{"formula": "rhombohedral ZrTi4N5 (zirconium titanium nitride)", "sg": "R-3m, #166", "xc": "r²SCAN", "a [Å]": 3.045, "cell parameter along the c axis [Å]": 37.33}
{"formula": "Au3PS3", "sg": "R3c", "xc": "GGA-PBEsol", "a [Å]": 10.49, "cell parameter along the c axis [Å]": 8.974}
{"formula": "rhombohedral Pb3CdS4 (lead cadmium sulfide)", "sg": "R-3m, #166", "xc": "GGA-PBE", "a [Å]": 4.159, "cell parameter along the c axis [Å]": 40.69}
{"formula": "rutile MgF2", "xc": "r²SCAN", "a [Å]": 4.622, "cell parameter along the c axis [Å]": 3.046, "lab value": "a = 4.62, c = 3.05 Å (rutile)"}
{"formula": "rhombohedral Bi2Se3", "xc": "r2SCAN+D3(BJ)", "a [Å]": 4.143, "cell parameter along the c axis [Å]": 29.25, "calculated density [g/cm3]": 7.501, "average distance from each atom to its closest neighbor [Å]": 2.897, "average spacing between adjacent layers [Å]": 9.752, "lab value": "a = 4.14, c = 28.59 Å, density 7.7 g/cm³ (293 K)"}
{"formula": "NaZnSb", "sg": "P4/nmm", "xc": "GGA-PBE", "a [Å]": 4.463, "cell parameter along the c axis [Å]": 7.488, "calculated density [g/cm3]": 4.679, "average distance from each atom to its closest neighbor [Å]": 2.941, "minimum distance between any two atoms [Å]": 2.787, "lab value": "a = 4.442 Å"}
{"formula": "3R-MoTe2", "sg": "R3m", "xc": "rev-vdW-DF2", "a [Å]": 3.556, "cell parameter along the c axis [Å]": 21.16, "calculated density [g/cm3]": 7.550, "average distance from each atom to its closest neighbor [Å]": 2.739, "average spacing between adjacent layers [Å]": 7.054, "lab value": "MoTe2 (P63/mmc): density 7.7 g/cm³"}
{"formula": "trigonal W3MoS2Se6", "sg": "P3m1, #156", "case": "Sb incorporated on the Se sublattice (SbSe) (site 6 of 6), 16.7% Sb-doped", "xc": "PBE+D3(BJ)", "a [Å]": 3.233, "cell parameter along the c axis [Å]": 25.81, "average distance from the dopant site to its 3 nearest neighbors [Å]": 2.877, "atomic volume change ΔΩ/Ω0 [%]": 1.459}